When tetragonal AlGa2NAs2 [I-4m2] is calculated with DFT (PBEsol), the lattice parameter a is 3.744 Å, the c-axis lattice parameter is 15.76 Å, the D_calc is 4.966 g/cm3, the average distance from each atom to its closest neighbor is 2.247 Å, the d_min(Al–first shell) is 2.399 Å and the longest Al bond length in the first coordination shell is 2.399 Å.
We ran DFT (PBEsol) on RuO2 [P42/mnm] and found that its lattice parameter a is 4.466 Å, its c-axis lattice parameter is 3.092 Å, its D_calc is 7.166 g/cm3 and its average distance from each atom to its closest neighbor is 1.933 Å. In the lab, RuO2 (P42/mnm) shows a = 4.49, c = 3.106 Å and a density of 7 g/cm³.
We ran DFT (PBEsol) on 2H-Ag (+0.5% (0001) biaxial strain) and found that its lattice parameter a is 2.886 Å, its c-axis lattice parameter is 4.661 Å, its D_calc is 10.65 g/cm3, its average distance from each atom to its closest neighbor is 2.865 Å, its d_min(Ag–first shell) is 2.865 Å and its longest Ag bond length in the first coordination shell is 2.886 Å. As measured, unstrained Ag (P63/mmc) has a = 2.93, c = 4.79 Å (diffraction). As measured, unstrained Ag (phase not stated) has a density of 10.5 g/cm³ (293 K, cubic).
When Li2O [Fm-3m] (at 2.5 GPa) is calculated with DFT (PBEsol), the lattice parameter a is 4.543 Å, the D_calc is 2.117 g/cm3, the average distance from each atom to its closest neighbor is 1.967 Å, the d_min(Li–first shell) is 1.967 Å, the longest Li bond length in the first coordination shell is 1.967 Å and the relative volume change is -2.761 %. Experiment gives Li2O (Fm-3m) at ambient pressure a density of 2.013 g/cm³ (given as specific gravity). Experiment gives Li2O (fluorite, Fm-3m) at ambient pressure a = 4.62 Å (X-ray diffraction).
We ran DFT (PBEsol) on Be [P63/mmc] (at 3 GPa) and found that its lattice parameter a is 2.237 Å, its c-axis lattice parameter is 3.542 Å, its D_calc is 1.950 g/cm3, its average distance from each atom to its closest neighbor is 2.192 Å, its d_min(Be–first shell) is 2.192 Å and its longest Be bond length in the first coordination shell is 2.237 Å. Experiment gives Be (A3 (hexagonal close-packed), P63/mmc) at ambient pressure a = 2.286, c = 3.585 Å (298 K). Experiment gives Be (α, P63/mmc) at ambient pressure a density of 1.85 g/cm³.
We ran DFT (PBEsol) on B1 NaBr and found that its lattice parameter a is 5.931 Å, its D_calc is 3.276 g/cm3, its average distance from each atom to its closest neighbor is 2.965 Å and its mean separation ⟨d⟩ between bromine and its 6 closest neighbors is 2.965 Å. Experiment gives it a = 5.97 Å (rock-salt, 298 K) and a density of 3.21 g/cm³ (298 K).
When Zn2STe [P3m1] (at 1 GPa) is calculated with DFT (PBEsol), the lattice parameter a is 4.015 Å, the c-axis lattice parameter is 6.616 Å, the D_calc is 5.222 g/cm3, the average distance from each atom to its closest neighbor is 2.390 Å, the d_min(S–first shell) is 2.303 Å and the longest S bond length in the first coordination shell is 2.405 Å.
When hexagonal IrRu3 [P-6m2] is calculated with DFT (PBEsol), the lattice parameter a is 2.699 Å, the c-axis lattice parameter is 8.561 Å, the D_calc is 15.23 g/cm3 and the average distance from each atom to its closest neighbor is 2.630 Å.
We ran DFT (PBEsol) on monoclinic RhCuO2 [C2/m] and found that its lattice parameter a is 5.319 Å, its unit-cell parameter b is 3.071 Å, its c-axis lattice parameter is 5.921 Å, its D_calc is 7.142 g/cm3, its average distance from each atom to its closest neighbor is 1.879 Å and its mean separation ⟨d⟩ between rhodium and its 6 closest neighbors is 2.034 Å.
We ran DFT (PBEsol) on cubic Fe [Fm-3m] (remark: doubtful) and found that its lattice parameter a is 3.403 Å, its D_calc is 9.416 g/cm3, its average distance from each atom to its closest neighbor is 2.406 Å and its mean separation ⟨d⟩ between iron and its 12 closest neighbors is 2.406 Å. In the lab, Fe (Fm-3m) shows a = 3.577 Å (nanostructure). In the lab, Fe (cubic) shows a density of 7.9 g/cm³.
We ran DFT (PBEsol) on tetragonal Ru2LaSi2 [I4/mmm] and found that its lattice parameter a is 4.197 Å, its c-axis lattice parameter is 9.857 Å, its D_calc is 7.596 g/cm3 and its average distance from each atom to its closest neighbor is 2.545 Å. Experiment gives it a = 4.22, c = 9.951 Å (diffraction).
When B3 AlSb (at 4 gigapascals) is calculated with DFT (PBEsol), the lattice parameter a is 6.024 Å, the D_calc is 4.519 g/cm3, the average distance from each atom to its closest neighbor is 2.609 Å, the d_min(Al–first shell) is 2.609 Å, the longest Al bond length in the first coordination shell is 2.609 Å and the relative volume change is -6.256 %. Experiment gives AlSb (F-43m) at ambient pressure a density of 4218 kg/m³ (298 K). Experiment gives AlSb (sphalerite, F-43m) at ambient pressure a = 6.136 Å (298 K).
We ran DFT (PBEsol) on marcasite-type RuAs2 [Pnnm] (-0.75% (100) biaxial strain) and found that its lattice parameter a is 5.460 Å, its unit-cell parameter b is 6.124 Å, its c-axis lattice parameter is 2.944 Å, its D_calc is 8.463 g/cm3, its average distance from each atom to its closest neighbor is 2.424 Å and its d_min(Ru–first shell) is 2.424 Å. Experiment gives RuAs2 (Pnnm) a = 5.428, b = 6.183, c = 2.969 Å (diffraction, on the paper's own axes). Experiment gives unstrained RuAs2 (marcasite, Pnnm) a density of 8.25 g/cm³ (from X-ray cell).
We ran DFT (PBEsol) on chalcopyrite-type NaPN2 (+4.5% (001) biaxial strain) and found that its lattice parameter a is 5.198 Å, its c-axis lattice parameter is 6.672 Å, its D_calc is 3.020 g/cm3, its average distance from each atom to its closest neighbor is 1.875 Å, its d_min(P–first shell) is 1.663 Å and its longest P bond length in the first coordination shell is 1.663 Å. As measured, unstrained NaPN2 (I-42d) has a = 4.972, c = 6.976 Å (quoted from Landskron et al.).
We ran DFT (PBEsol) on trigonal CdAs2O6 [P-31m] and found that its lattice parameter a is 4.880 Å, its c-axis lattice parameter is 4.889 Å, its D_calc is 5.899 g/cm3, its average distance from each atom to its closest neighbor is 1.902 Å, its d_min(As–first shell) is 1.851 Å and its longest As bond length in the first coordination shell is 1.851 Å. Experimentally, it has a = 4.827, c = 4.866 Å (293 K, diffraction).
When 2H-SiC (at 10 gigapascals) is calculated with DFT (PBEsol), the lattice parameter a is 3.034 Å, the c-axis lattice parameter is 4.977 Å, the D_calc is 3.357 g/cm3, the average distance from each atom to its closest neighbor is 1.857 Å, the d_min(Si–first shell) is 1.857 Å and the longest Si bond length in the first coordination shell is 1.870 Å. In the lab, SiC (2H wurtzite, P63mc) at ambient pressure shows a density of 3.2 g/cm³ (single crystal, X-ray density, X-ray diffraction). In the lab, SiC (2H, P63mc) at ambient pressure shows a = 3.08 Å (approximate value).
We ran DFT (PBEsol) on cubic GaRhLi2 [F-43m] and found that its lattice parameter a is 5.914 Å, its D_calc is 5.988 g/cm3 and its average distance from each atom to its closest neighbor is 2.561 Å. In experiments on it, a = 6.032 Å.
When trigonal Al2BP3 [P3m1] is calculated with DFT (PBEsol), the lattice parameter a is 3.637 Å, the c-axis lattice parameter is 9.141 Å, the D_calc is 2.501 g/cm3 and the average distance from each atom to its closest neighbor is 2.168 Å.
We ran DFT (PBEsol) on delta′-NbN [P63/mmc] (+1% (0001) biaxial strain) and found that its lattice parameter a is 2.988 Å, its c-axis lattice parameter is 5.477 Å, its D_calc is 8.383 g/cm3, its average distance from each atom to its closest neighbor is 2.203 Å, its d_min(Nb–first shell) is 2.203 Å and its longest Nb bond length in the first coordination shell is 2.203 Å. Experiment gives unstrained NbN (cubic, Fm-3m) a density of 8.47 g/cm³ (298 K). Experiment gives unstrained NbN (δ', anti-NiAs type, P63/mmc) a = 2.968, c = 5.535 Å (nominal formula, NbNx).
We ran DFT (PBEsol) on tetragonal NbSiAs [P4/nmm] (+2% (001) biaxial strain) and found that its lattice parameter a is 3.544 Å, its c-axis lattice parameter is 7.795 Å, its D_calc is 6.646 g/cm3, its average distance from each atom to its closest neighbor is 2.625 Å, its d_min(As–first shell) is 2.705 Å and its longest As bond length in the first coordination shell is 3.071 Å. In experiments on unstrained NbSiAs (P4/nmm), a = 3.491, c = 7.899 Å.
When rock-salt CaS [Fm-3m] is calculated with DFT (PBEsol), the lattice parameter a is 5.632 Å, the D_calc is 2.683 g/cm3, the average distance from each atom to its closest neighbor is 2.816 Å, the d_min(S–first shell) is 2.816 Å and the longest S bond length in the first coordination shell is 2.816 Å. As measured, CaS (Fm-3m) has a = 5.69 Å (cubic) and a density of 2.58 g/cm³ (oldhamite, 298 K).
We ran DFT (PBEsol) on rhombohedral TlNaO2 [R-3m] and found that its lattice parameter a is 3.368 Å, its c-axis lattice parameter is 16.48 Å, its D_calc is 7.983 g/cm3 and its average distance from each atom to its closest neighbor is 2.344 Å. In experiments on TlNaO2 (R-3m), a = 3.35, c = 16.52 Å (α-NaFeO2 type).
We ran r2SCAN meta-GGA on rock-salt LiCl [Fm-3m] and found that its lattice parameter a is 5.091 Å, its D_calc is 2.134 g/cm3, its average distance from each atom to its closest neighbor is 2.546 Å and its mean separation ⟨d⟩ between chlorine and its 6 closest neighbors is 2.546 Å. As measured, LiCl (Fm-3m) has a = 5.14 Å (298 K) and a density of 2.068 g/cm³ (rock salt, 295 K, X-ray density).
When B2 ZrRu [Pm-3m] is calculated with DFT (PBEsol), the lattice parameter a is 3.232 Å, the D_calc is 9.460 g/cm3 and the average distance from each atom to its closest neighbor is 2.799 Å. In the lab, it shows a = 3.253 Å (diffraction).